When BaLaMn2S5 (space group P4/mmm) (+1.5% isotropic strain within the (001) plane) is calculated with DFT (PBEsol), the a-axis lattice constant is 4.749 Å, the unit-cell parameter c is 8.736 Å, the density is 4.606 g/cm^3, the mean distance to the closest neighbouring atom is 2.533 Å, the shortest S–X distance (X in the first shell) is 2.304 Å and the distance from S to its farthest first-shell neighbor is 2.393 Å. When MgCd2Hg2Te5 (space group Imm2) is calculated with HSE06 hybrid DFT, the a-axis lattice constant is 4.633 Å, the cell length b is 4.634 Å, the unit-cell parameter c is 32.61 Å, the density is 6.110 g/cm^3, the mean distance to the closest neighbouring atom is 2.828 Å and the shortest Mg–X distance (X in the first shell) is 2.797 Å. When Sr3C (space group Cmme) (pressurized to 1.5 GPa) is calculated with r2SCAN meta-GGA, the a-axis lattice constant is 6.668 Å, the cell length b is 21.10 Å, the unit-cell parameter c is 3.814 Å, the density is 3.402 g/cm^3, the mean distance to the closest neighbouring atom is 2.895 Å and the shortest Sr–X distance (X in the first shell) is 2.597 Å. When WSe2 (space group P-6m2) (at 2 GPa) is calculated with HSE06+D3, the a-axis lattice constant is 3.243 Å, the unit-cell parameter c is 6.917 Å, the density is 9.007 g/cm^3, the mean distance to the closest neighbouring atom is 2.507 Å, the shortest Se–X distance (X in the first shell) is 2.507 Å and the distance from Se to its farthest first-shell neighbor is 2.507 Å. Measurements on WSe2 (hexagonal, P63/mmc) at ambient pressure find a density of 9.2 g/cm³ (298 K). When AmSb (space group R-3m) is calculated with DFT (PBEsol), the a-axis lattice constant is 4.392 Å, the density is 10.07 g/cm^3 and the mean distance to the closest neighbouring atom is 3.110 Å. We ran r²SCAN+D3(BJ) on C12H16CdN2S8 (space group C2/m) and found that its a-axis lattice constant is 16.66 Å, its cell length b is 7.869 Å, its unit-cell parameter c is 9.342 Å, its density is 1.750 g/cm^3, its mean distance to the closest neighbouring atom is 1.313 Å and its lattice parameter β (conventional cell) is 120.3 degrees. When Co3SiGe2 (space group P-3m1) is calculated with DFT (PBEsol), the a-axis lattice constant is 4.003 Å, the unit-cell parameter c is 4.961 Å, the density is 8.445 g/cm^3 and the mean distance to the closest neighbouring atom is 2.429 Å. When C14H24Si2 (space group C2/m) (pressurized to 1.5 GPa) is calculated with HSE06+D3, the a-axis lattice constant is 13.43 Å, the cell length b is 10.16 Å, the unit-cell parameter c is 5.380 Å, the density is 1.177 g/cm^3, the mean distance to the closest neighbouring atom is 1.131 Å and the shortest C–X distance (X in the first shell) is 1.081 Å. Measurements on C14H24Si2 (C2/m) find a = 14.083, b = 10.649, c = 5.723 Å (single crystal, 173 K, single-crystal X-ray diffraction, on the paper's own axes). We ran rev-vdW-DF2 on V2Sn2S3Se5 (space group P3m1) (spins ferromagnetic) and found that its a-axis lattice constant is 3.605 Å, its unit-cell parameter c is 23.45 Å, its density is 5.226 g/cm^3 and its mean distance to the closest neighbouring atom is 2.562 Å. When Co4ZnSi3 (space group R3) is calculated with r2SCAN meta-GGA, the a-axis lattice constant is 6.229 Å, the unit-cell parameter c is 7.843 Å, the density is 7.285 g/cm^3, the mean distance to the closest neighbouring atom is 2.281 Å, the shortest Zn–X distance (X in the first shell) is 2.380 Å and the distance from Zn to its farthest first-shell neighbor is 2.730 Å. When Sr2ScTaO6 (space group P4/mmm) is calculated with r2SCAN meta-GGA, the a-axis lattice constant is 4.045 Å, the unit-cell parameter c is 8.174 Å, the density is 6.173 g/cm^3, the mean distance to the closest neighbouring atom is 2.136 Å, the shortest Ta–X distance (X in the first shell) is 1.941 Å and the distance from Ta to its farthest first-shell neighbor is 2.022 Å. We ran DFT (PBEsol) on Cs2MnF6 (space group P-3m1) (-1% biaxial strain in the (0001) plane) and found that its a-axis lattice constant is 5.999 Å, its unit-cell parameter c is 5.042 Å, its density is 4.593 g/cm^3, its mean distance to the closest neighbouring atom is 2.093 Å, its shortest Cs–X distance (X in the first shell) is 3.046 Å and its distance from Cs to its farthest first-shell neighbor is 3.204 Å. When unstrained Cs2MnF6 (K2PtCl6 type, Fm-3m) is measured, the density is 4.068 g/cm³ (X-ray density). We ran r2SCAN meta-GGA on NaCuMnSe2 (space group Cm) (+1.6% biaxial strain in the (001) plane) and found that its a-axis lattice constant is 7.198 Å, its cell length b is 4.158 Å, its unit-cell parameter c is 7.063 Å, its density is 4.705 g/cm^3, its mean distance to the closest neighbouring atom is 2.590 Å and its shortest Cu–X distance (X in the first shell) is 2.519 Å. We ran HSE06+D3 on C6H7FO3 (space group P1) (pressurized to 4 GPa) and found that its a-axis lattice constant is 4.876 Å, its cell length b is 4.941 Å, its unit-cell parameter c is 5.801 Å, its density is 2.014 g/cm^3, its mean distance to the closest neighbouring atom is 1.161 Å and its shortest C–X distance (X in the first shell) is 1.081 Å. As measured, C6H7FO3 (P1) has a = 5.172, b = 5.281, c = 6.082 Å (150 K, X-ray diffraction, on the paper's own axes). When Sn3Br2I4 (space group P-3m1) (pressurized to 4 GPa) is calculated with r²SCAN+rVV10, the a-axis lattice constant is 4.211 Å, the unit-cell parameter c is 19.45 Å, the density is 5.690 g/cm^3, the mean distance to the closest neighbouring atom is 3.027 Å, the shortest Br–X distance (X in the first shell) is 2.929 Å and the distance from Br to its farthest first-shell neighbor is 2.929 Å. We ran r2SCAN meta-GGA on Nb3TaVN5 (space group Cm) (+1% biaxial strain in the (001) plane) and found that its a-axis lattice constant is 7.669 Å, its cell length b is 2.950 Å, its unit-cell parameter c is 9.838 Å, its density is 9.110 g/cm^3, its mean distance to the closest neighbouring atom is 2.171 Å and its shortest Nb–X distance (X in the first shell) is 2.114 Å. When Cr2PdTe6 (space group P-31m) is calculated with rev-vdW-DF2, the a-axis lattice constant is 6.729 Å, the unit-cell parameter c is 5.789 Å, the density is 7.139 g/cm^3, the mean distance to the closest neighbouring atom is 2.686 Å, the shortest Cr–X distance (X in the first shell) is 2.680 Å and the distance from Cr to its farthest first-shell neighbor is 2.680 Å. We ran HSE06 hybrid DFT on Si2Ge3 (space group R3m) (pressurized to 6 GPa) and found that its a-axis lattice constant is 3.860 Å, its unit-cell parameter c is 47.19 Å, its density is 4.483 g/cm^3, its mean distance to the closest neighbouring atom is 2.349 Å, its shortest Ge–X distance (X in the first shell) is 2.353 Å and its distance from Ge to its farthest first-shell neighbor is 2.405 Å. We ran r2SCAN meta-GGA on CuHg2GaS4 (space group C2) and found that its a-axis lattice constant is 8.011 Å, its cell length b is 10.98 Å, its unit-cell parameter c is 5.665 Å, its density is 6.246 g/cm^3 and its mean distance to the closest neighbouring atom is 2.363 Å. We ran r2SCAN meta-GGA on Zr4N (space group Cmce) and found that its a-axis lattice constant is 6.468 Å, its cell length b is 11.49 Å, its unit-cell parameter c is 5.257 Å, its density is 6.441 g/cm^3 and its mean distance to the closest neighbouring atom is 2.254 Å. When SnGeO2 (space group P4/nmm) is calculated with r²SCAN+rVV10, the a-axis lattice constant is 3.682 Å, the unit-cell parameter c is 9.100 Å, the density is 6.012 g/cm^3 and the mean distance to the closest neighbouring atom is 2.118 Å. When SrCa2MoN4 (space group Pmn21) is calculated with HSE06 hybrid DFT, the a-axis lattice constant is 7.762 Å, the cell length b is 6.486 Å, the unit-cell parameter c is 5.545 Å, the density is 3.804 g/cm^3, the mean distance to the closest neighbouring atom is 2.031 Å and the shortest Sr–X distance (X in the first shell) is 2.421 Å. When tantalum mononitride (TaN) (space group P63mc) is calculated with r2SCAN meta-GGA, the a-axis lattice constant is 3.138 Å, the unit-cell parameter c is 6.097 Å, the density is 12.45 g/cm^3 and the mean distance to the closest neighbouring atom is 1.966 Å. Experimentally, TaN (ε, hexagonal, P-62m) has a density of 13800 kg/m³, or 13.8 g/cm³. We ran r2SCAN meta-GGA on Ti7Te (space group Fm-3m) (pressurized to 12 GPa) and found that its a-axis lattice constant is 8.000 Å, its density is 6.001 g/cm^3, its mean distance to the closest neighbouring atom is 2.829 Å, its shortest Te–X distance (X in the first shell) is 2.829 Å, its distance from Te to its farthest first-shell neighbor is 2.829 Å and its change in cell volume is -8.334 %.